Simulation summary

Within r2SCAN+rVV10, the (100) surface of SrCuNiF6 (space group C2) (5.4 Å film) is found to have an ionization potential (IP) of 6.81 eV. A (110) thin film of MgTiCuIn (t ≈ 11 Å, outermost In atoms replaced with Al) was studied in DFT-PBEsol, where its N(E) within ~0.2 eV of E_F equals 0.800 states/eV per atom, its spin polarization around the Fermi energy equals 9.61 % and its largest on-site spin moment equals 0.513 Bohr magnetons. Within DFT-PBEsol, a Pd dopant on an Al site (PdAl) in NiAs-type aluminium phosphide (space group P63/mmc) (site fraction 1/24) is found to have a ΔE_sub of 0.38 eV. CaY2InN (space group P4/mmm) was studied in DFT-PBEsol, where its bulk modulus equals 81 GPa. Within DFT (LDA), a neutral Na-on-K antisite defect (NaK) in KNa2Ag3P2 (space group R-3m) (32-atom supercell, elemental reference states) is found to have a formation energy of 0.52 eV. A Si dopant on a N site (SiN) (6-fold site) in YZn3N3 (space group P63/mmc) (16.7% Si substitution) was studied in WC (remark: doubtful), where its cell spin magnetic moment equals 0.000 Bohr magnetons and its largest on-site spin moment equals 0.000 Bohr magnetons. a (110)-oriented Zr5Mo surface (space group P4/mmm) (film thickness 7.0 Å) was studied in DFT-r2SCAN, where its mean nearest-neighbour (NN) spacing equals 2.914 Å, its distance between the top and bottom atomic planes of the slab equals 4.604 Å and its minimum distance between any two atoms equals 2.782 Å. a (11-20)-oriented ordered K1.5Na1.5Bi surface (space group P3m1) (film thickness 14.1 Å) was studied in DFT-HSE06, where its mean nearest-neighbour (NN) spacing equals 3.341 Å, its distance between the top and bottom atomic planes of the slab equals 14.61 Å and its minimum distance between any two atoms equals 3.076 Å. BaInAuGe2 (space group I4mm) was studied in DFT-PBEsol, where its N(E) within ~0.4 eV of E_F equals 0.358 states/eV per atom. Within DFT-PBEsol, a Co dopant on a Mg site (CoMg) in wurtzite magnesium telluride (site fraction 1/24) is found to have a cell spin magnetic moment of 3 Bohr magnetons and a largest on-site spin moment of 2.167 Bohr magnetons. Within DFT-PBEsol, a Sn dopant on an Al site (SnAl) (site 1 of 2) in TiPd4Al3 (space group R-3m) (site fraction 1/12) is found to have a N(E) within ~0.4 eV of E_F of 0.559 states/eV per atom. Within DFT-HSE06, a (010)-oriented surface of tellurium dioxide (TeO2) (space group Fdd2) (film thickness 10.6 Å) is found to have a computed lowest direct bandgap of 4.831 eV. Measurements on bulk TeO2 (alpha-TeO2 (paratellurite), P41212) find a smallest direct gap of 3.79 eV (powder, diffuse reflectance spectroscopy). Within vdW-DF2, Si substituting for P in Ag2CuPS4 (space group I-4) (1 in 4) is found to have a ΔE_sub of -1.11 eV. Within r2SCAN+rVV10+SOC, a Ge dopant on a Si site (GeSi) in Pt3Si (space group Pnma) (site fraction 1/8) (remark: doubtful: it includes the strain energy of another functional's geometry) is found to have a ΔE_sub of 0.99 eV. Within DFT-r2SCAN, Mn3Si2 (space group R-3m) is found to have a mass density of 5.319 g cm⁻³, a mean nearest-neighbour (NN) spacing of 2.431 Å, a lattice constant a of 5.079 Å, a lattice constant c of 18.53 Å and a mean bond length at the Si site for 6-fold coordination of 2.485 Å. Within DFT (LDA), a Li dopant on a Pd site (LiPd) (12-fold site) in Pd5InGe (space group P4/mmm) (site fraction 1/20) (remark: doubtful: it includes the strain energy of another functional's geometry) is found to have a ΔE_sub of -0.57 eV. a (110)-oriented Mn3Au4 surface (space group I4/mmm) (film thickness 11.7 Å) was studied in GAM (remark: not the ground state), where its net magnetic moment μ equals 1.81 Bohr magnetons per atom. Within DFT-r2SCAN, Co2PdNi (space group P-6m2) is found to have a formation energy per atom of 0.09 eV/atom. Within DFT-HSE06, V2IrRh5 (space group Amm2) is found to have a computed band gap of 0.00 eV. MoVS3Se (space group Pmm2) was studied in r2SCAN+D3(BJ), where its lattice constant a equals 3.200 Å, its unit cell dimension b equals 12.20 Å and its lattice constant c equals 5.557 Å. A neutral Ca-on-Sb antisite defect (CaSb) (3-fold site) in CaSb3 (space group C2/m) (32-atom supercell) was studied in r2SCAN+D3(BJ)-ATM, where its N(E) within ~0.4 eV of E_F equals 0.223 states/eV per atom. VPtGa (space group Cmcm) was studied in mBEEF, where its N(E) within ~0.4 eV of E_F equals 0.569 states/eV per atom and its largest on-site spin moment equals 2.076 Bohr magnetons. Within MS1, Na2MnSnBr6 (space group R3) is found to have a largest on-site spin moment of 4.535 Bohr magnetons. Within DFT-PBEsol, a (11-20)-oriented CoCuSn4 surface (space group R-3m) (film thickness 6.6 Å) is found to have a surface energy per unit area of 0.82 J m⁻².